Simulation summary

* Ba₂ZrTaO₆ (P4/mmm): AM05 volume per atom 14.1 Å^3/atom
* SiGe (R3̄m): PET-OMAD-S (machine-learned potential) volume per atom 21.2 Å^3/atom
* silver (Fm3̄m), +1% uniaxial strain along [001]: PET-OMat-S (machine-learned potential) volume per atom 17.9 Å^3/atom [measured: unstrained Ag (Fm-3m): volume = 17.06 Å³/atom (diffraction)]
* Mg5ZnO6 (P2/m), -2.4% uniaxial strain along [001]: rigid-ion Morse (force field) volume per atom 9.3 Å^3/atom
* Cd₄SeTe₃ (Cm), +2.4% biaxial strain in the (100) plane: PET-OMat-S (machine-learned potential) volume per atom 35.7 Å^3/atom
* Ta₃Sn (P6₃/mmc): PBEsol volume per atom 18.5 Å^3/atom [measured: Ta3Sn (Pm-3n): volume = 18.36 Å³/atom (diffraction)]
* CuGaBTe₄ (I4̄), -1% uniaxial strain along [001]: PET-OMAD-S (machine-learned potential) volume per atom 25.0 Å^3/atom
* GaAlB₂N₄ (Amm2), -1% uniaxial strain along [100]: vdW-DF-cx volume per atom 8.3 Å^3/atom
* Ti₂NbVSi₄ (Pmmm), -3% biaxial strain in the (001) plane: PET-MAD-S 1.6 (machine-learned potential) volume per atom 13.9 Å^3/atom
* BaCaZr₂O₆ (P4/mmm), at 2.5 GPa: PBE volume per atom 14.3 Å^3/atom
* Pb₂TeS (Fmmm): PBEsol volume per atom 27.6 Å^3/atom
* LiMnF3 (R-3), -1.5% biaxial strain in the (11-20) plane: PET-OMat-S (machine-learned potential) volume per atom 11.5 Å^3/atom
* GeSi₂ (C2/m): Tersoff (force field) volume per atom 20.8 Å^3/atom
* Sr3LaTaAl3O12 (Amm2): PBEsol volume per atom 11.4 Å^3/atom
* YAlN₂ (P6̄m2): PBE volume per atom 14.2 Å^3/atom
* TaSi2CGe2 (P3m1): revPBE volume per atom 18.8 Å^3/atom
* Sr₂TiNbO₆ (P4/mmm), +0.8% uniaxial strain along [110]: r2SCAN volume per atom 12.7 Å^3/atom
* CuMnSe₂ (R3̄m): PBE volume per atom 18.1 Å^3/atom
* SnSi3Ge4 (Amm2), +1.2% biaxial strain in the (001) plane: GFN1-xTB (tight binding) volume per atom 24.4 Å^3/atom
* Ta₃VS₁₀ (Pmm2), at 1 GPa: MACE-MPA-0 (machine-learned potential) volume per atom 21.7 Å^3/atom
* rock-salt lead selenide (Fm3̄m): PET-OMAD-S (machine-learned potential) volume per atom 28.4 Å^3/atom [measured: volume = 28.71 Å³/atom (diffraction)]
* Sn₄GeSi₃ (Pmm2), +2.4% biaxial strain in the (010) plane: GFN1-xTB (tight binding) volume per atom 28.1 Å^3/atom
* silica (C222₁): non-SCC DFTB (tight binding) volume per atom 13.9 Å^3/atom [measured: volume = 15.08 Å³/atom (diffraction)]
* Pb₂ScBiO₆ (P4/mmm): CHGNet 0.3.0 (machine-learned potential) volume per atom 14.9 Å^3/atom